Simulation summary

delta3-MoN, under biaxial strain of -3% in the (0001) plane | LDA | mean atomic volume 9.3 Å³/atom; vs experiment: unstrained MoN (P63mc): volume = 10.01 Å³/atom (diffraction)
VTaC₂ [P6̄m2] | SevenNet-l3i5 (machine-learned potential) | ΔHf -0.30 eV atom⁻¹
Ge₇Si₃ [R3m], under biaxial strain of -1.5% in the (0001) plane | PET-MAD-S 1.6 (machine-learned potential) | mean atomic volume 21.5 Å³/atom
Sn₂GeSi [C2/m], under biaxial strain of +1.5% in the (100) plane | PBE | energy relative to the unstrained structure 4.457 meV/atom | mean biaxial stress (tension positive) 1.641 GPa
GaYN₂ [P3m1] | PBE | incompressibility 119 GPa
VO₂(R), under biaxial strain of +1.2% in the (001) plane | PBE | DOS near EF (about ±0.2 eV) 0.527 states/eV per atom | degree of spin polarisation around EF 94.63 % | maximum spin magnetic moment on a single atom 0.840 μ_B | energy relative to the unstrained structure 3.494 meV/atom | mean biaxial stress (tension positive) 4.664 GPa
RbCoSn₃O₈ [Cm] | PBE+U | net magnetic moment μ 0.00 μB/atom
tausonite (SrTiO₃) | GW (G₀W₀@PBE) | theoretical lowest direct bandgap 3.757 eV; vs experiment: smallest direct gap = 3.77 eV (cubic perovskite, single crystal, 300 K, spectroscopic ellipsometry)
NaAsSeTe [P3m1] | AM05 | mean atomic volume 34.4 Å³/atom
RuRhAg2 [P4/mmm] | PET-OMat-S (machine-learned potential) | ΔHf 0.66 eV atom⁻¹
ZrTiSn₂Se₈, isolated sheet, fixed ZrTiSn₂S₈ cell | HSE06 | theoretical band gap Eg 0.85 eV
Li₄Tl₂CSe [R3̄m] | PBE | mean atomic volume 19.2 Å³/atom
LaYO₃ [P3m1], under biaxial strain of +2.25% in the (101̄0) plane | PBE | mean atomic volume 15.5 Å³/atom
Cu₂ScGaO₄ [P3̄m1] | HSEsol | theoretical band gap Eg 2.24 eV
Ca2PtZn [Amm2], -0.8% uniaxial strain along [010] | PET-MAD-S 1.6 (machine-learned potential) | mean atomic volume 24.2 Å³/atom
Cu₂Sc₂S₃Se [C2], -3% strain applied along the [100] axis | SCAN | theoretical lowest direct bandgap 1.428 eV